Ti3B2 (space group P4/mbm, #127), on the lattice of V3B2 / HISS / computed band gap 0.00 eV
Sn3VS7Te (space group P3m1) / HSE06+D3(BJ) (remark: doubtful: it includes the strain energy of another functional's geometry) / formation energy -0.61 eV per atom
Co4HfNbSi4 (space group Cmmm, #65), +0.8% uniaxial strain along [100] / rSCAN / density of states within about 0.2 eV of the Fermi level 0.438 states/eV per atom
TiGa2Al3 (space group P-4m2, #115) / HISS / volume 16.6 Å³ per atom
Sr2TiAlO6 (space group Fm-3m, #225) / LDA / volume 11.0 Å³ per atom
Nb2Cu (space group I4/mcm, #140) / rMS-RPBEl / density of states within about 0.2 eV of the Fermi level 0.868 states/eV per atom
Zn2HfSiO6 (space group R3) / r²SCAN / mean electron effective mass 0.38 electron masses
SrLaPt2Sb2 (space group P-3m1, #164) / HSE12s (remark: without LO-TO splitting) / highest zone-center phonon frequency 193 cm⁻¹
Mg2HgZnTeS3 (space group Cm, #8) / HSE / computed band gap 2.26 eV
Re3Si4 (space group I4/mmm, #139), at 16 GPa / HSE / computed band gap 0.00 eV
LiGaSeS (space group I2_12_12_1, #24) / HISS+SOC / bulk modulus 46 GPa
TaVN2 (space group Pmm2, #25) / r2SCAN+SOC / density of states within about 0.2 eV of the Fermi level 0.067 states/eV per atom
LiCdPO4 (space group I-4) / r²SCAN / lowest optical phonon at the zone centre (negative if imaginary) 131.3 cm⁻¹ / mean electronic relative permittivity 2.658 / long-wavelength refractive index (mean over directions) 1.630 / birefringence (extraordinary less ordinary index) 0.009
TaSnSSe3 (space group P3m1, #156) / r2SCAN+D3(BJ) / computed band gap 0.00 eV
Li2NaTaS4 (space group P-42m, #111), +4.5% biaxial strain in the (001) plane / LDA / energy relative to the unstrained cell 10.35 meV/atom / mean in-plane stress, positive in tension 1.143 GPa
MgSe (space group R3m), +0.8% uniaxial strain along [1-100] / GGA-PBEsol / energy relative to the unstrained cell 0.209 meV/atom / uniaxial stress, positive in tension 0.336 GPa
InAuZrCl6 (space group P3m1, #156) / LDA (remark: doubtful: it includes the strain energy of another functional's geometry) / formation energy -1.24 eV per atom
In3Ga2As2P3 (space group R3m) / HSE / formation energy -0.35 eV per atom
PbSnS2 (space group Amm2) / r2SCAN+rVV10 / computed smallest direct gap 1.133 eV
Li3NbO4 (space group I4/mmm, #139) / r²SCAN / formation energy -2.63 eV per atom
NaSrAs (space group F-43m) / PET-OMAD-S (machine-learned potential) / longitudinal speed of sound in a polycrystal 3.894 km/s / transverse speed of sound in a polycrystal 2.182 km/s / elastic Debye temperature 231.6 K
NaO3 (space group P21), -1% uniaxial strain along [001] / LDA / density of states within about 0.2 eV of the Fermi level 1.135 states/eV per atom
Al4GaN5 (space group Immm, #71), -1.2% biaxial strain in the (001) plane / r²SCAN / static dielectric constant 20.0
Ba2LaNbO6 (space group C2/m, #12) / SevenNet-0 (machine-learned potential) / volume 16.7 Å³ per atom [expt.: volume = 15.61 Å³/atom (300 K, diffraction)]
RbYSTe (space group R3m, #160) / GGA-PBEsol / static dielectric constant 13.1
Rh4Fe (space group I4/m, #87) / GGA-PBEsol (remark: not the ground state) / bulk modulus 257 GPa
Bi3SbO2Te4 (space group Cm, #8), on the lattice of Bi3SbO2Se4 / HISS+SOC / computed band gap 0.17 eV
VPd2 (space group Immm), -1.6% uniaxial strain along [001] / LDA / density of states within about 0.2 eV of the Fermi level 0.846 states/eV per atom / mean Fermi velocity 3.973 10⁵ m/s
Ti2Pt2Ni2InAl (space group P-4m2, #115), +0.5% uniaxial strain along [001] / SevenNet-0 (machine-learned potential) / volume 15.0 Å³ per atom
Ge3Si2 (space group R-3m, #166), +4.5% biaxial strain in the (0001) plane, other dimensions held / r²SCAN (remark: doubtful: the gap is so narrow that the bands may be crossed or inverted) / computed band gap 0.13 eV [expt.: Si0.4Ge0.6 (alloy, amorphous): optical gap = 1.41 eV (film, hydrogenated alloy)]
NaNbO2 (space group R3m, #160) / PBEsol+DMFT / largest lasting moment of a d shell in the paramagnet 0.000 μB / largest instantaneous moment of a d shell 1.510 μB
CsInBr2 (space group R-3m, #166), +1.5% biaxial strain in the (0001) plane / rev-vdW-DF2 / volume 42.5 Å³ per atom